Computed values

trigonal CsTlTiF$_6$ [P3m1] (-1% uniaxial deformation along [11$\bar{2}$0]) was studied in DFT-PBEsol, where its volume per atom equals 17.8 Å^3/atom.
B2NAs [P-6m2] was studied in DFT (LDA) (remark: without LO-TO splitting), where its highest phonon wavenumber at q = 0 (without LO–TO splitting) equals 1228 cm^-1.
rhombohedral Ga$_2$NAs [R3m] was studied in DFT (r2SCAN), where its mean density of states in a window of roughly ±0.2 eV centred on E$_F$ equals 0.122 states/eV per atom.
Mn3PtNi2Sb3 [P3m1] was studied in DFT-PBEsol, where its unit cell dimension a equals 4.184 angstrom, its unit-cell edge length c equals 10.33 angstrom, its crystallographic density D$_x$ equals 8.938 g/cc and its average nearest-neighbour interatomic distance equals 2.524 angstrom.
rhombohedral LaLuAl$_2$O$_6$ [R32] was studied in AM05, where its theoretical energy band gap equals 4.89 eV.
rhombohedral Bi$_2$CoFeO$_6$ [R3] was studied in vdW-DF-cx (remark: doubtful: the gap is so narrow that the bands may be inverted), where its electron band mass equals 1.21 mₑ.
Within PBE+D3(BJ), tetragonal Fe$_4$AsPCl$_2$ [P4mm] (biaxially strained by +1% in the (001) plane) is found to have a volume per atom of 17.2 Å^3/atom.
rhombohedral LiMn$_3$Fe$_2$O$_8$ [R3m] (at p = 3 GPa) was studied in DFT-PBEsol, where its unit cell dimension a equals 5.696 angstrom, its unit-cell edge length c equals 13.89 angstrom, its crystallographic density D$_x$ equals 5.252 g/cc and its average nearest-neighbour interatomic distance equals 1.899 angstrom.
In experiments on TiC (Fm-3m), the volume is 10.13 Å³/atom (diffraction). Within revTPSS, hexagonal TiC [P6$_3$mc] is found to have a volume per atom of 11.7 Å^3/atom.
Within DFT-PBEsol, tetragonal P$_2$O$_2$Te [I4/mmm] is found to have a mean density of states in a window of roughly ±0.2 eV centred on E$_F$ of 0.233 states/eV per atom.
Within SCAN, Ga8PAs7 [Cm] is found to have an electron band mass of 0.03 mₑ.
Within PET-OMat-S (machine-learned potential), cubic MgCr$_4$O$_8$ [F$\bar{4}$3m] (biaxially strained by +0.5% in the (001) plane) is found to have a volume per atom of 11.6 Å^3/atom.
Hf4CN3 [Cmmm] (+2% biaxial strain in the (100) plane) was studied in DFT-PBEsol, where its mean density of states in a window of roughly ±0.2 eV centred on E$_F$ equals 0.258 states/eV per atom, its strain energy per atom equals 15.82 meV atom⁻¹ and its average in-plane stress (tensile positive) equals 10.67 GPa.
tetragonal Ir$_5$Sn$_7$ [I4mm] was studied in vdW-DF, where its volume per atom equals 21.8 Å^3/atom.
rhombohedral ZnBi$_2$PbO$_6$ [R3] was studied in DFT-PBEsol, where its electron band mass equals 2.54 mₑ.
Within r2SCAN+rVV10, trigonal AuAlO$_2$ [P3m1] is found to have a theoretical energy band gap of 0.00 eV.
Within DFT-PBE, PbAl2HfO6 [P4/mmm] is found to have an electron band mass of 0.50 mₑ.
Within DFT-PBEsol, monoclinic Ti$_3$NiSi$_4$ [Pm] is found to have an average distance from the Ni site to its 7 nearest neighbors of 2.444 angstrom.
tetragonal Li$_2$SrGa$_2$ [I4/mmm] (biaxially strained by +3% in the (001) plane) was studied in DFT-PBEsol, where its mean density of states in a window of roughly ±0.2 eV centred on E$_F$ equals 0.320 states/eV per atom, its strain energy per atom equals 6.588 meV atom⁻¹ and its average in-plane stress (tensile positive) equals 1.655 GPa.
Within DFT-PBEsol, BaAu5 [P6/mmm] (+4.5% uniaxial strain along [1-100]) is found to have a strain energy per atom of 4.860 meV atom⁻¹ and a longitudinal stress in uniaxial tension (+) or compression (−) of 1.906 GPa.
Within PBE+U, triclinic Na$_2$Co$_5$Si$_4$O$_{14}$ [P$\bar{1}$] is found to have a net magnetization of 0.12 Bohr magnetons per atom.
hexagonal Sc$_2$Mg [P6$_3$/mmc] was studied in DFT (LDA) (remark: doubtful: it includes the strain energy of another functional's geometry), where its E$_f$ equals 0.09 eV per atom.
Within DFT-PBE, tetragonal W$_4$BS [I$\bar{4}$m2] is found to have an E$_f$ of 0.40 eV per atom.
TiCoBi [F-43m] was studied in DFT (r2SCAN), where its electron band mass equals 1.95 mₑ.